Calculated properties

YBiO$_2$F$_2$ [P$\bar{4}$m2], neutral oxygen self-interstitial ($\mathrm{O_{i}}$), 24-atom simulation cell, with respect to the elemental phases
functional: DFT (r2SCAN)
defect formation energy: 1.2 eV

Sc$_2$GaAl$_3$N$_6$ [P4mm], titanium on the scandium site ($\mathrm{Ti_{Sc}}$) (site 1 of 2), 1/8 substitution
functional: DFT-PBEsol
substitution energy: 0.3 eV

Zr4Al [I4/m], (001) surface, 8.5 Å film
functional: r2SCAN+rVV10
work function: 3.8 eV

Hf$_3$Ti$_4$C$_2$N$_5$ [R3m]
functional: PET-OMat-S (machine-learned potential)
elastic constant C44: 170.0 GPa
Poisson's ratio (Hill average): 0.233

CaLaPt$_4$ [F$\bar{4}$3m], palladium on the platinum site ($\mathrm{Pd_{Pt}}$), 1/16 substitution
functional: HSE12
density of states within about 0.4 eV of the Fermi level: 0.478 states/eV per atom

CuSiO3 [Pmma], Sn substituting for Si, 1 in 6
functional: DD-r2SCANH
remark: not the ground state
calculated widest gap near the Fermi level: 5.009 eV
calculated gap between filled and empty levels: 5.009 eV
net spin moment of the cell: 6 μB
largest spin moment on one atom: 0.812 μB
measured: undoped CuSiO3 (dehydrated dioptase, R-3): band gap = 3.52 eV (powder, 300 K, UV-VIS reflectance)

RbAg$_3$Se$_2$ [P$\bar{3}$m1], arsenic on the selenium site ($\mathrm{As_{Se}}$), 1/12 substitution
functional: DFT (r2SCAN)
substitution energy: 2.1 eV

Cs2RbKCd4Sb4 [C2/m]
functional: DFT-PBEsol
energy of mixing from CsKCd2Sb2 and CsRbCd2Sb2 in the P-3m1 structure: 1.378 meV/atom

PbGe3STe2Se [Cm]
functional: DFT (r2SCAN)
energy of formation: -0.2 eV/atom

LaAuSn [P6$_3$mc]
functional: hybrid DFT (HSE06)
density of states within about 0.2 eV of the Fermi level: 0.182 states/eV per atom

MoFe$_4$(110) [I4/m], 13.5 Å thick
functional: DFT (r2SCAN)
remark: doubtful: it includes the strain energy of another functional's geometry
surface energy: 2.8 J/m2

laurionite-type BaHOCl(010), 7.1 Å thick
functional: DFT (r2SCAN)
surface energy: 0.3 J/m2

Ru$_2$Al$_3$ [I4/mmm], silver on the ruthenium site ($\mathrm{Ag_{Ru}}$), 1/10 substitution
functional: DFT (r2SCAN)
lattice constant a: 3.082 Å
lattice constant c: 14.44 Å
mean distance from the doped site to its 14 nearest neighbours: 2.836 Å
change in volume per atom: 1.458 %

NiAl$_2$O$_4$ [I4$_1$/amd]
functional: HSE12s
largest spin moment on one atom: 1.807 μB

Fe$_5$Co$_6$Al [Immm]
functional: EAM (force field)
remark: without LO-TO splitting
top optical phonon: 352 cm-1

ordered Hg$_{0.25}$Zn$_{0.75}$S$_{0.25}$Se$_{0.75}$ [Cm]
functional: PET-MAD-S 1.6 (machine-learned potential)
lowest optical phonon at the zone centre (negative if imaginary): 27.98 cm⁻¹

TiIr2Al8 [Immm]
functional: DFT (r2SCAN)
energy of formation: -0.7 eV/atom

CoCu(0001) [R$\bar{3}$m], 16.4 Å thick
functional: PBEsol+DMFT
largest lasting moment of a d shell in the paramagnet: 0.859 μB
largest instantaneous moment of a d shell: 1.623 μB
mass enhancement of the quasiparticles: 2.228

TaCoCuAl [F$\bar{4}$3m]
functional: hybrid DFT (HSE06)
calculated band gap: 0.4 eV

K$_2$TeI$_4$ [I4/mmm], selenium on the iodine site ($\mathrm{Se_{I}}$), 1/16 substitution
functional: SCAN
net spin moment of the cell: 1 μB
largest spin moment on one atom: 0.282 μB

NaLiRa2Ag2As4 [C222]
functional: DFT-PBEsol
bulk modulus: 50 GPa

ScAg$_8$Zn$_2$ [C2/m]
functional: DFT (r2SCAN)
volume: 17 Å³/atom

LaCoC [P4$_2$/mmc]
functional: BEEF-vdW
density of states within about 0.4 eV of the Fermi level: 0.722 states/eV per atom

Y6C2NTe3 [C2/m], (010) surface, 5.6 Å film
functional: hybrid DFT (HSE06)
work function: 3.2 eV

MgScNi(110) [P4/mmm], 6.7 Å thick
functional: hybrid DFT (HSE06)
remark: doubtful: it includes the strain energy of another functional's geometry
surface energy: 1.2 J/m2

ZrInSn [Cmcm], neutral vacant zirconium site ($\mathrm{Va_{Zr}}$), 36-atom simulation cell, with respect to the elemental phases
functional: DFT-PBEsol
defect formation energy: 2.1 eV

Sc$_3$Si$_5$ [P1], neutral vacant scandium site ($\mathrm{Va_{Sc}}$) (10-fold site), supercell size: 32 atoms, chemical potential limit: Si-rich
functional: DFT (LDA)
remark: doubtful: it includes the strain energy of another functional's geometry
defect formation energy: 2.2 eV

ScPtCu(100) [I4mm], 8.4 Å thick
functional: PET-OMat-S (machine-learned potential)
surface energy: 1.6 J/m2

ilmenite-type CaSnO$_3$
functional: vdW-DF3-opt2
volume: 14 Å³/atom
measured: volume = 13.29 Å³/atom (diffraction)

RuCu2Al3 [P4/mmm], neutral Al vacancy (8-fold site), 24-atom cell
functional: DFT-PBEsol
remark: doubtful
density of states within about 0.4 eV of the Fermi level: 0.295 states/eV per atom

NaHgBiF$_6$ [P3], neutral vacant fluorine site ($\mathrm{Va_{F}}$) (next to 2 Bi, 8 F, 1 Hg and 1 Na), periodic cell with 27 atoms
functional: hybrid DFT (HSE06)
calculated widest gap near the Fermi level: 2.341 eV
calculated gap between filled and empty levels: 1.302 eV
net spin moment of the cell: 1 μB
largest spin moment on one atom: 0.346 μB

Y$_2$Ni$_2$Sn, (010) film, roughly 11 Å in thickness, outermost Ni sites occupied by Pd
functional: DFT-PBEsol
mean distance to the nearest neighbour: 2.637 Å
height between the outermost atoms: 10.62 Å
distance from a replaced site to the nearest atom of the rest of the film: 2.397 Å